- alpha-Sn [Fd-3m]: r²SCAN enthalpy of formation 0.00 eV per atom [lab value: formation enthalpy -2.1 kJ/mol (gray, 298 K, relative to white Sn)]
- Be(OH)2 [P212121]: GW (G0W0 from r2SCAN) calculated band-gap energy 9.09 eV
- Co₂O₅P [Imma]: r2SCAN+U net spin moment 0.12 μB/atom
- MnMoB₂ [Pmc2₁]: r²SCAN net spin moment 0.66 μB/atom
- Mn₄CsAsTe₃ [Cmcm]: r2SCAN+rVV10 maximum local moment m_max 4.04 Bohr magnetons, μ0M 0.00 T, E(lowest non-FM order) − E(FM) -371 meV per magnetic atom
- AuCsO₂ [I4̄2d]: r²SCAN enthalpy of formation -0.86 eV per atom
- Pb₃Mg₃TeO₁₄P₂ [P321]: DD-r2SCANH with spin-orbit coupling calculated band-gap energy 5.75 eV [lab value: band gap 4.96 eV (trigonal)]
- SnRhHf [P6̄2c]: r²SCAN theoretical density 11.88 g/cm³, decomposition energy ΔEd (compound minus competing phases) -79 meV atom⁻¹, cohesive energy (E_coh) 5.79 eV per atom, total density of states (TDOS) at EF 0.38 per eV per atom
- PdAgF₃ [Pm3̄m]: r²SCAN enthalpy of formation -1.22 eV per atom
- Eu4H3Cl5 [P-42m]: r²SCAN enthalpy of formation -1.96 eV per atom
- GaAg₂Li₄ [C2]: r2SCAN+rVV10 mean atomic volume 16.9 Å3/atom
- CdLiSb [F4̄3m]: r²SCAN mean atomic volume 24.9 Å3/atom
- Ag2CdS2 [I-42d]: r2SCAN+rVV10 mean atomic volume 24.0 Å3/atom
- Cs2BeMn2Te4 [Ibam]: r2SCAN+rVV10 maximum local moment m_max 4.25 Bohr magnetons, μ0M 0.00 T, E(lowest non-FM order) − E(FM) -179 meV per magnetic atom
- triclinic cerium pentaphosphate: r²SCAN mean atomic volume 13.7 Å3/atom [lab value: volume 13.53 Å³/atom (diffraction)]
- Fe2CoRh [Fm-3m]: PBE theoretical density 8.99 g/cm³, decomposition energy ΔEd (compound minus competing phases) 45 meV atom⁻¹, cohesive energy (E_coh) 5.16 eV per atom, total density of states (TDOS) at EF 0.96 per eV per atom
- Mn₄RbAsTe₃ [Cmcm]: r2SCAN+rVV10 theoretical density 4.50 g/cm³, decomposition energy ΔEd (compound minus competing phases) 34 meV atom⁻¹, cohesive energy (E_coh) 3.47 eV per atom
- chromium sulfur bromide (CrSBr) [F4̄3m]: r2SCAN+rVV10 calculated band-gap energy 1.31 eV [lab value: CrSBr (Pmmn): optical gap 1.34 eV (295 K, exciton resonance from polarised reflectance)]
- CuRbO [I4/mmm]: PBE mean atomic volume 22.8 Å3/atom [lab value: volume 22.04 Å³/atom (diffraction)]
- CrBO3 [R-3c]: r²SCAN theoretical density 4.25 g/cm³, decomposition energy ΔEd (compound minus competing phases) -35 meV atom⁻¹, cohesive energy (E_coh) 6.16 eV per atom
- Ag2MgO2 [P41212]: r²SCAN net spin moment 0.00 μB/atom
- L11 PtCu [R-3m]: r²SCAN bulk modulus B0 219 GPa
- AgPt₄NiCa₄ [Pmmm]: r²SCAN maximum local moment m_max 0.28 Bohr magnetons, μ0M 0.01 T, absolute spin polarisation at the Fermi level 0.0 %, E(lowest non-FM order) − E(FM) 4.4 meV per magnetic atom
- Li2ZrGe2O7 [P-1]: r²SCAN theoretical density 4.09 g/cm³, cohesive energy (E_coh) 5.45 eV per atom